DFT results

Task: estimate the v2-sregTM result for Cr2Ni5Pt (space group I4/mmm).
Answer: near-Fermi-level density of states (DOS, window half-width ≈ 0.4 eV) 1.152 states/eV per atom and max. atomic spin moment m$_s$ 2.532 μB

Q: What does AM05 give for Sc3Co6AlIn2 (space group C2/m)?
A: The near-Fermi-level density of states (DOS, window half-width ≈ 0.4 eV) is 0.525 states/eV per atom.

Q: What does r2SCAN+rVV10 give for C3Si5Ge8 (space group R3m)?
A: The near-Fermi-level density of states (DOS, window half-width ≈ 0.4 eV) is 0.067 states/eV per atom.

Q: What does PBEsol give for RuPt3Cu2Al6 (space group I4mm)?
A: The near-Fermi-level density of states (DOS, window half-width ≈ 0.4 eV) is 0.332 states/eV per atom and the highest phonon frequency at q = 0 for the cell used in the calculation is 360.0 cm⁻¹.

Q: What does r2SCAN-L give for tetragonal NbVPt₃Zn (space group I4/mmm)?
A: The near-Fermi-level density of states (DOS, window half-width ≈ 0.4 eV) is 0.627 states/eV per atom.

Q: What does rev-vdW-DF2 give for rock salt CdO?
A: The near-Fermi-level density of states (DOS, window half-width ≈ 0.4 eV) is 0.319 states/eV per atom and the highest phonon frequency at q = 0 for the cell used in the calculation is 379.2 cm⁻¹.

Q: What does r2SCAN give for Ti6SnPb (space group Amm2)?
A: The near-Fermi-level density of states (DOS, window half-width ≈ 0.4 eV) is 1.075 states/eV per atom, the highest phonon frequency at q = 0 for the cell used in the calculation is 278.2 cm⁻¹ and the energy of mixing ΔE$_{mix}$ (reference states: Ti$_3$Sn and Ti$_3$Pb, both in space group Cmcm) is 1.605 meV atom⁻¹.

Task: estimate the LDA (VWN) result for tetragonal Sc$_2$NiZn (space group P4/mmm, tetragonal).
Answer: near-Fermi-level density of states (DOS, window half-width ≈ 0.4 eV) 0.730 states/eV per atom

Task: estimate the PBEsol result for orthorhombic IrPb (space group Cmcm, orthorhombic).
Answer: near-Fermi-level density of states (DOS, window half-width ≈ 0.4 eV) 0.617 states/eV per atom and highest phonon frequency at q = 0 for the cell used in the calculation 170.3 cm⁻¹

Task: estimate the r2SCAN result for tetragonal LuSc$_3$Zn$_2$In$_2$ (space group I4mm, tetragonal).
Answer: near-Fermi-level density of states (DOS, window half-width ≈ 0.4 eV) 0.603 states/eV per atom, highest phonon frequency at q = 0 for the cell used in the calculation 239.7 cm⁻¹ and energy of mixing ΔE$_{mix}$ (reference states: Sc$_2$ZnIn and Lu$_2$ZnIn, both in space group P4/mmm) 3.447 meV atom⁻¹

Task: estimate the LDA result for VPt (space group P4/mmm).
Answer: near-Fermi-level density of states (DOS, window half-width ≈ 0.4 eV) 0.857 states/eV per atom

Q: What does PBEsol give for Dy2Pt2BiSb (space group P-4m2)?
A: The near-Fermi-level density of states (DOS, window half-width ≈ 0.4 eV) is 1.885 states/eV per atom, the spin polarization ratio near the Fermi energy is -87.79 %, the max. atomic spin moment m$_s$ is 4.794 μB and the energy of mixing ΔE$_{mix}$ (reference states: DyPtSb and DyPtBi, both in space group F$\bar{4}$3m) is -9.355 meV atom⁻¹.

Task: estimate the HSE06 result for HfTiNi2W2 (space group Imm2).
Answer: near-Fermi-level density of states (DOS, window half-width ≈ 0.4 eV) 0.700 states/eV per atom, Voigt–Reuss–Hill shear modulus 74.26 GPa, Hill Young's modulus E$_H$ 198.5 GPa, highest phonon frequency at q = 0 for the cell used in the calculation 304.6 cm⁻¹, VRH Poisson's ratio 0.337 and v$_L$ (polycrystal) 4.849 km/s

Task: estimate the GAM result for tetragonal AlGaPN (space group I$\bar{4}$m2, tetragonal).
Answer: near-Fermi-level density of states (DOS, window half-width ≈ 0.4 eV) 0.323 states/eV per atom

Task: estimate the PBEsol result for monoclinic In$_2$Ga$_4$N$_4$SbAs (space group C2, monoclinic).
Answer: near-Fermi-level density of states (DOS, window half-width ≈ 0.4 eV) 0.237 states/eV per atom and highest phonon frequency at q = 0 for the cell used in the calculation 693.5 cm⁻¹

Task: estimate the LDA result for monoclinic In$_4$BNP$_4$ (space group Cm, monoclinic).
Answer: near-Fermi-level density of states (DOS, window half-width ≈ 0.4 eV) 0.059 states/eV per atom

Experiment gives Ag (Fm-3m) a plasma energy of 8.9 eV (Drude fit to optical data).
Q: What does r2SCAN+rVV10 give for Ag?
A: The near-Fermi-level density of states (DOS, window half-width ≈ 0.4 eV) is 0.253 states/eV per atom, the Drude plasma energy ħω_p averaged over directions is 9.407 eV and the (ρλ)_avg over directions is 8.411 10⁻¹⁶ Ω m².

Q: What does r2SCAN give for orthorhombic CrMo$_2$Fe$_6$Si$_3$ (space group Immm, orthorhombic) (remark: doubtful: it relaxed to a cell whose proportions differ from the given one's by over 8%)?
A: The near-Fermi-level density of states (DOS, window half-width ≈ 0.4 eV) is 0.577 states/eV per atom, the spin polarization ratio near the Fermi energy is 34.98 % and the max. atomic spin moment m$_s$ is 2.249 μB.

Task: estimate the r2SCAN+SOC result for tetragonal ZrTaAu (space group P4/nmm, tetragonal).
Answer: near-Fermi-level density of states (DOS, window half-width ≈ 0.4 eV) 0.779 states/eV per atom

Q: What does LDA give for monoclinic In$_2$CuGa$_3$O$_6$ (space group C2/m, monoclinic)?
A: The near-Fermi-level density of states (DOS, window half-width ≈ 0.4 eV) is 0.219 states/eV per atom.

Task: estimate the PBEsol result for hexagonal Ti$_3$SiN$_2$ (space group P6$_3$/mmc, hexagonal) (at the lattice parameters of Ti$_3$GeN$_2$).
Answer: near-Fermi-level density of states (DOS, window half-width ≈ 0.4 eV) 0.410 states/eV per atom

Task: estimate the LDA result for trigonal Zr$_5$MoN$_6$ (space group P$\bar{3}$m1, trigonal).
Answer: near-Fermi-level density of states (DOS, window half-width ≈ 0.4 eV) 0.446 states/eV per atom

Task: estimate the optB86b-vdW result for orthorhombic SrMgPdSnGe (space group C222$_1$, orthorhombic).
Answer: near-Fermi-level density of states (DOS, window half-width ≈ 0.4 eV) 0.410 states/eV per atom

Task: estimate the MS-PBEl result for tetragonal Ca$_8$SnGeP$_2$ (space group I4/mmm, tetragonal) (under an applied pressure of 3 GPa).
Answer: near-Fermi-level density of states (DOS, window half-width ≈ 0.4 eV) 0.352 states/eV per atom

Q: What does LDA (VWN) give for trigonal LiPd$_2$Au$_9$ (space group P$\bar{3}$m1, trigonal)?
A: The near-Fermi-level density of states (DOS, window half-width ≈ 0.4 eV) is 0.338 states/eV per atom.

Task: estimate the r2SCAN+SOC result for cubic Ni$_4$Sn$_5$Ge$_3$ (space group P$\bar{4}$3m, cubic) (remark: doubtful).
Answer: near-Fermi-level density of states (DOS, window half-width ≈ 0.4 eV) 0.340 states/eV per atom

Task: estimate the PBEsol result for tetragonal Zr$_2$Ta$_2$AgAu (space group P4mm, tetragonal).
Answer: near-Fermi-level density of states (DOS, window half-width ≈ 0.4 eV) 0.827 states/eV per atom, highest phonon frequency at q = 0 for the cell used in the calculation 199.8 cm⁻¹ and energy of mixing ΔE$_{mix}$ (reference states: ZrTaAg and ZrTaAu, both in space group P4/nmm) -3.289 meV atom⁻¹

Q: What does LDA give for WC-type VN (space group P-6m2)?
A: The near-Fermi-level density of states (DOS, window half-width ≈ 0.4 eV) is 0.242 states/eV per atom.

Q: What does LDA give for hexagonal Nb$_3$AlC$_2$ (space group P6$_3$/mmc, hexagonal)?
A: The near-Fermi-level density of states (DOS, window half-width ≈ 0.4 eV) is 0.285 states/eV per atom.

Task: estimate the HSE06 result for orthorhombic SrCaMn$_4$P$_4$ (space group Cmmm, orthorhombic).
Answer: near-Fermi-level density of states (DOS, window half-width ≈ 0.4 eV) 0.234 states/eV per atom, spin polarization ratio near the Fermi energy -12.22 % and max. atomic spin moment m$_s$ 4.402 μB

Task: estimate the r2SCAN+D3(BJ) result for monoclinic HfTa$_2$Pt$_2$S$_{10}$ (space group C2/m, monoclinic) (biaxial ε$_∥$ = +1.5%, (100) plane).
Answer: near-Fermi-level density of states (DOS, window half-width ≈ 0.4 eV) 0.312 states/eV per atom, elastic strain energy 3.796 meV atom⁻¹ and mean biaxial stress (tension positive) 1.929 GPa

Task: estimate the rev-vdW-DF2 result for monoclinic ZrSn$_3$Se$_8$ (space group P2/m, monoclinic).
Answer: near-Fermi-level density of states (DOS, window half-width ≈ 0.4 eV) 0.348 states/eV per atom